First-principles data

compound; space group; system; method; remark; result; experiment
ordered CsLiS0.5Se0.5; P4mm; -; DFT-PBEsol; -; "elastic modulus C13 15.14 GPa; elastic modulus C33 28.16 GPa; elastic modulus C44 12.73 GPa; νH 0.234; longitudinal sound speed in the polycrystalline material 3.162 km/s; shear sound speed (polycrystalline) 1.864 km/s"; -
double perovskite Sr2AlTaO6; Fm-3m; +3% biaxial strain in the (110) plane, other dimensions held; DFT-PBEsol; -; "ΔE vs. the undeformed cell 26.86 meV atom⁻¹; average in-plane stress (tensile positive) 11.38 GPa"; -
FrLi3S2; P-3m1; -; PBEsol+SOC; -; volume 32 Å3/atom; -
Br2PSbSr4; I-4m2; -; hybrid DFT (HSE06); -; theoretical band gap Eg 1.9 eV; -
PbMg4TeS2Se2; Cm; -; hybrid DFT (HSE06); -; theoretical band gap Eg 2.1 eV; -
ordered Sr0.5Ca0.5O; P-4m2; -; r2SCAN+D4; -; static εr 7; -
Br2CdCl2Na2; I4/mmm; -; DFT (r2SCAN); -; conduction-band effective mass 0.45 mₑ; -
InGa3P2As2; P3m1; at 2 GPa; hybrid DFT (HSE06); -; theoretical band gap Eg 1.4 eV; -
HfWN2; P-6m2; -; PET-OMAD-S (machine-learned potential); -; "elastic modulus C44 56.99 GPa; νH 0.362; longitudinal sound speed in the polycrystalline material 5.231 km/s; shear sound speed (polycrystalline) 2.434 km/s; Debye temperature (elastic) 353.0 K"; -
BaIn3Zn; I4mm; -; DFT (r2SCAN); -; volume 27 Å3/atom; -
AuCs4P2Rb; R-3m; -; DFT-PBEsol; -; volume 36 Å3/atom; -
CdO6PbSb2; R3; -; DFT-PBEsol; -; bulk modulus B0 38 GPa; -
MgScAu2; P4/mmm; -; DFT (LDA); -; E_f -0.8 eV per atom; -
ordered Mg0.6Cd0.4Se; I-4m2; at the lattice parameters of Mg3Hg2Se5; hybrid DFT (HSE06); -; theoretical band gap Eg 2.4 eV; -
Be2N3P; Cmc21; -; r2SCAN+D3(BJ)-ATM; -; static εr 9; -
TiSi3O8; Pmmm; -; DFT (r2SCAN); -; "shear modulus (VRH average) 182.1 GPa; Young's modulus (Voigt–Reuss–Hill average) 449.7 GPa; νH 0.235; longitudinal sound speed in the polycrystalline material 11.14 km/s; shear sound speed (polycrystalline) 6.556 km/s"; -
B7N4P3; I-4m2; -; DFT-PBEsol; -; E_f -0.6 eV per atom; -
Al5Nb; Cm; -; DFT (LDA); -; density of electronic states g(E) within roughly 0.2 eV on either side of the Fermi level 0.388 states/eV per atom; -
wolframite-type MgMoO4; P2/c; -; DFT (r2SCAN); -; static εr 14; MgMoO4 (C2/m): static permittivity = 7.07 (ceramic, at microwave frequency)
Cu3MgNi2; P6/mmm; -; DFT (r2SCAN); -; E_f 0.0 eV per atom; -
Ge2LaTiZn; I-4m2; -; DFT-PBEsol; without LO-TO splitting; top zone-centre optical mode 280 cm^-1; -
ordered ScP0.25As0.75; Cmmm; +3% [010] uniaxial strain, lateral dimensions fixed; DFT (r2SCAN); -; lowest q = 0 optical phonon frequency ν_opt (minus sign if imaginary) 114.3 cm^-1; -
AsCsZn; P4/nmm; -; PET-OMAD-S (machine-learned potential); -; "shear modulus (VRH average) 19.99 GPa; Young's modulus (Voigt–Reuss–Hill average) 47.64 GPa; elastic modulus C11 55.68 GPa; elastic modulus C12 13.95 GPa; elastic modulus C13 16.51 GPa; elastic modulus C33 32.57 GPa"; -
hexagonal NV2; -; -; DFT-PBEsol; -; volume 10 Å3/atom; -
ZnIn2SnN4; Pmm2; -; PET-OMat-S (machine-learned potential); -; Debye temperature (elastic) 400.1 K; -
BeCl4Cu2; I-42m; under 16 GPa pressure; DFT-PBEsol; without LO-TO splitting; top zone-centre optical mode 636 cm^-1; -
InN6Y5; P2/m; -; DFT-PBEsol; -; bulk modulus B0 170 GPa; -
rhombohedral β-CCuNS; -; -; DD-r2SCANH; -; theoretical band gap Eg 3.9 eV; band gap = 3.6 eV (beta, hexagonal (rhombohedral), powder, UV-visible absorption)
GaGeNi; P4/nmm; -; DFT-PBEsol; -; "density of electronic states g(E) within roughly 0.2 eV on either side of the Fermi level 0.388 states/eV per atom; shear modulus (VRH average) 56.21 GPa; Young's modulus (Voigt–Reuss–Hill average) 145.1 GPa; elastic modulus C11 176.8 GPa; elastic modulus C12 74.68 GPa; elastic modulus C13 72.02 GPa"; -
ilmenite-type MnNiO3; R-3; -; DFT-PBEsol; -; lowest q = 0 optical phonon frequency ν_opt (minus sign if imaginary) 196.6 cm^-1; -
Au2CoS4Sn; I-42m; -; hybrid DFT (HSE06); -; theoretical band gap Eg 0.0 eV; -
PdIr2Si2; P-3m1; -; PET-MAD-S 1.6 (machine-learned potential); -; E_f -0.6 eV per atom; -